DFT results

When bulk Janus 3R-MoSSe is calculated with GW (G0W0 from PBEsol), the theoretical band gap is 1.0 eV. In experiments on MoSSe (P3m1), the optical gap is 1.68 eV (film, 1 layer, photoluminescence).
We ran PBE on ZrSi2 (Fddd) (on the lattice of TaSi2) and found that its mean density of states in a window of roughly ±0.2 eV centred on EF is 0.309 states/eV per atom.
When FeRhPtAl (Pmmm, orthorhombic) is calculated with r2SCAN (remark: doubtful: it includes the strain energy of another functional's geometry), the E_form is -0.7 eV/atom.
When Ti3Co3SiGe2 (P-62m, hexagonal) (P-62m ordered phase, 67% dissimilar pairs) is calculated with MACE-MPA-0 (machine-learned potential), the ΔE relative to the P-6 configuration is -11.83 meV per atom.
We ran PBE on Tb2BiO2 (I4/mmm, tetragonal) (-3% (100) biaxial strain) (remark: doubtful) and found that its E_strained − E_unstrained is 12.44 meV per atom.
When hexagonal GeSb4Te7 (P-3m1) (+6.75% shear strain between [11-20] and [0001]) is calculated with HSE06@PBE (remark: doubtful: the step to a band edge, which was taken from another method's bands, may not hold here), the theoretical band gap is 0.2 eV. When GeSb4Te7 (amorphous) is measured, the optical gap is 0.5 eV (film, optical transmission).
We ran LDA on ordered SnMoS3.5Se0.5 (P3m1, trigonal) (fixed Sn2Ge2S7Se cell) and found that its mean density of states in a window of roughly ±0.4 eV centred on EF is 0.479 states/eV per atom.
When InAl2N3 (Cc, monoclinic) (-1.5% (010) biaxial strain) is calculated with PET-MAD-S 1.6 (machine-learned potential), the mean atomic volume is 12 Å3/atom.
When Sr2SnRuO6 (I4/m, tetragonal) is calculated with LDA, the total magnetic moment per atom is 0.2 μB/atom.
When cubic perovskite potassium trifluoronickelate (-1.5% (001) biaxial strain) is calculated with vdW-DF-cx, the maximum local spin moment is 1.533 μB. Experiment gives unstrained KNiF3 (perovskite, Pm-3m) an ordered moment of 2.2 μB (for Ni).
We ran LDA on scandium orthotantalate (ScTaO4) (Cmmm, orthorhombic) and found that its theoretical band gap is 2.5 eV.
We ran PBE on ordered YAlGe0.5Si0.5 (C2/m, monoclinic) (+1.5% (100) biaxial strain) and found that its mean atomic volume is 21 Å3/atom.
When barium metastannate (BaSnO3) (I4/m, tetragonal) is calculated with LDA+U, the harmonic mean of the directional hole effective masses is 6.329 mₑ.
When ordered In0.25Ga0.25Al0.5P (R3m, rhombohedral) (+0.75% (10-10) biaxial strain) is calculated with MACE-MPA-0 (machine-learned potential), the E_strained − E_unstrained is 1.220 meV per atom and the average in-plane stress (σxx + σyy)/2 (tensile > 0) is 1.171 GPa.
We ran optB88-vdW on SbInSe2Te (R3m) and found that its mean atomic volume is 30 Å3/atom.
When gallium monoarsenide (GaAs) is calculated with SevenNet-0 (machine-learned potential), the mean atomic volume is 24 Å3/atom. In experiments on GaAs (F-43m), the volume is 22.59 Å³/atom (diffraction).
When ordered CdS0.5Se0.5 (R-3m, rhombohedral) is calculated with PBE+D3, the mean atomic volume is 22 Å3/atom.
When CaCdZnS3 (P3m1, trigonal) (+2% (0001) biaxial strain) is calculated with PBE, the theoretical direct gap Eg,dir is 1.510 eV.
When ordered Sn0.875Si0.125 (P3m1, trigonal) (+0.75% (0001) biaxial strain) is calculated with r2SCAN, the mean atomic volume is 34 Å3/atom.
We ran PBEsol on KNaFeF4 (I4mm, tetragonal) ([001] axis strained by +2%, remaining dimensions unchanged) and found that its maximum local spin moment is 3.250 μB, its E_strained − E_unstrained is 1.507 meV per atom and its σ_uniaxial (tensile > 0) is 1.565 GPa.
We ran PBEsol on orthorhombic strontium zirconium trioxide (Pnma, orthorhombic) (uniaxial strain ε = +0.75% along [010]) (remark: doubtful) and found that its harmonic mean of the directional hole effective masses is 4.548 mₑ.
We ran PBEsol on AgCu2In (R-3m, rhombohedral) (at 4.5 GPa) and found that its mean density of states in a window of roughly ±0.2 eV centred on EF is 0.264 states/eV per atom.
When Bi3Ge (Cm, monoclinic) (fixed Bi3Sb cell) is calculated with AM05, the mean density of states in a window of roughly ±0.2 eV centred on EF is 0.596 states/eV per atom.
When W (Im-3m) is calculated with PBEsol, the mean density of states in a window of roughly ±0.2 eV centred on EF is 0.454 states/eV per atom, the mean magnitude of the group velocity on the Fermi surface is 8.297 10⁵ m/s, the G_VRH is 156.2 GPa, the isotropic Young's modulus in the Voigt–Reuss–Hill (VRH) scheme is 404.1 GPa, the C11 is 546.8 GPa and the C12 is 215.4 GPa. In experiments on W (Im-3m), the shear modulus is 150 GPa (soft), the Young's modulus is 405 GPa (wire), the C11 is 522.39 GPa (cubic, single crystal, 297 K) and the C12 is 198 GPa (cubic, single crystal, 293 K).
When ZrSiC2 (P6_3mc, hexagonal) is calculated with PET-OMAD-S (machine-learned potential), the C44 is 27.91 GPa.
We ran HSE06@PBE on gamma-YPS and found that its theoretical band gap is 6.8 eV.
We ran PBE+D3(BJ) on AlB3N4 (Imm2) (at 1 GPa) and found that its electron effective mass m* is 0.60 mₑ.
When Co2Pd (Immm) (+3% biaxial strain in the (001) plane) is calculated with MEAM (force field), the mean atomic volume is 13 Å3/atom.
When ScGe2TaS6 (Fm-3m, cubic) is calculated with PBE, the E_form is -0.4 eV/atom.
When GST-124 (GeSb2Te4) (I-4m2, tetragonal) (at 2 GPa) is calculated with SCAN, the theoretical band gap is 0.0 eV.
We ran PET-MAD-S 1.6 (machine-learned potential) on Mg2LaTe3F (P-6m2, hexagonal) (+0.8% (0001) biaxial strain) and found that its mean atomic volume is 26 Å3/atom.
When ordered Hg0.25Zn0.75S0.5Se0.5 (Amm2, orthorhombic) (+1% (010) biaxial strain) is calculated with PBE0@PBE, the theoretical direct gap Eg,dir is 2.470 eV.